Computed values

| formula | space group | system | method | remark | result | measured |
|---|---|---|---|---|---|---|
| Ba<sub>2</sub>LaFeO<sub>6</sub> | Fm-3m | - | LC-ωPBE | not the ground state; without LO-TO splitting | top optical phonon 764 cm⁻¹ | - |
| Na<sub>4</sub>PdPtSe<sub>4</sub> | Cm | - | r²SCAN+D3(BJ) | - | mean electron mass 0.66 electron masses | - |
| Sb5AlN3P3 | P3m1 | - | HSE | - | mean electron mass 0.37 electron masses | - |
| Sr2PtAl2Ga | P-6m2 | - | BLYP | - | density of states within about 0.2 eV of the Fermi level 0.690 states/eV per atom | - |
| CdPtSn<sub>2</sub>O<sub>6</sub> | Cmmm | pressure: 1.5 GPa | HSE | doubtful | calculated smallest direct gap 1.572 eV | - |
| Fr<sub>2</sub>SeS<sub>2</sub> | Cmc2<sub>1</sub> | - | GGA-PBEsol | - | bulk modulus 13 GPa | - |
| LiF | P63/mmc | - | r²SCAN+D3(BJ)-ATM | - | volume 9.2 Å³ per atom | LiF (Fm-3m): volume = 8.17 Å³/atom (diffraction) |
| Rb<sub>2</sub>PdF<sub>5</sub> | P4/mmm | pressure: 7.5 GPa | SOGGA | - | calculated band gap 0.00 eV | - |